Simulation summary

crystal  space group  functional  cell volume per atom [Å³/atom]  observed
Pd5Fe3  Cmmm  r2SCAN  14.1  -
CoTcTi2  Fm-3m  r2SCAN  13.9  -
TiHfBa2O6  P4mm  r2SCAN  13.8  -
VMg3O4  P2/c  r²SCAN+U  9.5  -
MnSb2F12  P-1  r²SCAN+rVV10  13.3  volume 14.37 Å³/atom (diffraction)
Cs2Te2  Pbam  r2SCAN  45.9  -
LaMg2Ni9  R-3m  r2SCAN  13.4  -
As4S  Pmma  r2SCAN  27.3  -
CoNi6Al  P4/mmm  r2SCAN  10.8  -
TiP2S6  Fdd2  r²SCAN+rVV10  24.9  volume 24.13 Å³/atom (diffraction)
Ta2TiO6  P4_2/mnm  r2SCAN  11.6  -
MgCrVP2O8F2  P-1  r²SCAN+U  11.6  -
K2ZrB2O6  R-3m  r2SCAN  12.8  volume 12.83 Å³/atom (diffraction)
Zn2SeS  P-4m2  HSE06+D3  20.7  -
Pb3Sr2O8  C2/m  r2SCAN  16.4  -
AlFe4Ge  P3m1  r2SCAN  12.3  -
Nb4Sr5O15  P-3c1  r2SCAN  13.3  volume 13.30 Å³/atom (293 K, diffraction)
chondrodite Mg5Si2O8F2  -  r2SCAN  10.4  volume 10.29 Å³/atom (296 K, diffraction)
perovskite FeYO3  -  r2SCAN  11.2  volume 11.19 Å³/atom (diffraction)
IrSb  P6_3/mmc  r2SCAN  19.5  -
Ta4Ti  C2/m  r2SCAN  17.9  -
Ru  -  r2SCAN  13.5  volume 13.57 Å³/atom (diffraction)
La3As2S  Immm  r2SCAN  28.4  -
high-temperature clinoenstatite (MgSiO3)  -  r2SCAN  10.8  MgSiO3 (Pbca): volume 10.42 Å³/atom (diffraction)
Ti2ON  P4/mmm  r2SCAN  9.6  -
antiperovskite InCo3N  -  r2SCAN  11.2  -
RbKO2H2  P2_1  r²SCAN+rVV10  14.3  -
SrSiO3  C2/c  r2SCAN  13.8  -
Al2AsP  P-4m2  r2SCAN  21.7  -
Au3Hf  Pmmn  r2SCAN  18.0  -
NiSc3AlS7  P63  r2SCAN  20.1  -
Na2GeTe4  P2_1/c  HSEsol  32.5  -